DFT results

Formula & Space group & System & Theory & Remark & Theoretical lowest direct band-gap energy E_dir [eV] & experiment \\
\hline
TaNb2Bi3 & Cm & - & PBE0+D3(BJ) & doubtful: the step to a band edge, which was taken from another method's bands, may not hold here & 0.565 & - \\
Mg₃Cd₄SeTe₆ & No. 8 & -1% (001) biaxial strain & HSE06@PBE & - & 2.014 & - \\
epsilon-FeSi & P213 & +0.8% uniaxial strain along [111] & PBEsol & doubtful: the gap is so narrow that the bands may be crossed or inverted & 0.143 & unstrained FeSi (P213): smallest direct gap 0.08 eV (single crystal, 4.2 K, infrared reflectivity and THz spectroscopy) \\
wurtzite BeS & No. 186 & under 5 GPa & GLLB-SC & - & 6.986 & - \\
Zn₃S₂Se & No. 156 & +2.4% (0001) biaxial strain & HSE06@PBE & - & 2.505 & - \\
InS & No. 187 & - & r²SCAN+D4 & - & 1.158 & InS (orthorhombic, Pnnm): smallest direct gap 2.58 eV (single crystal, 10 K, optical absorption) \\
Na₂TiMoO₆ & No. 146 & - & HSEsol & - & 3.322 & - \\
Ge₂Si & No. 44 & - & GW (G0W0 from PBEsol) & - & 1.487 & - \\
BCT-ZnO & - & - & HSE06+D3(BJ) & - & 2.506 & ZnO (P63mc): band gap 3.2 eV (bulk) \\
rock salt PbTe & - & +1% (001) biaxial strain & GW (G0W0 from PBEsol) & - & 1.083 & unstrained PbTe (rocksalt, Fm-3m): smallest direct gap 0.32 eV (300 K, direct) \\
CdI2 & R-3m & - & PBE0 & - & 3.957 & CdI2 (P63mc): smallest direct gap 3.8 eV (at an unstated temperature, by optical reflectivity, on a single crystal) \\
SnSi₆Ge₇ & No. 5 & - & HSE06 & - & 1.479 & - \\
Ba2HfZrO6 & P4/mmm & - & PBE & - & 3.370 & - \\
ScSbSe2Te & R3m & +1.5% uniaxial strain along [1-100] & r²SCAN+rVV10 & - & 0.827 & - \\
rock salt AgCl & - & - & PBE+D3 & - & 3.058 & smallest direct gap 5.15 eV \\
half-Heusler TiPtGe & F-43m & +0.8% uniaxial strain along [001] & GW (G0W0 from PBE) & - & 2.105 & - \\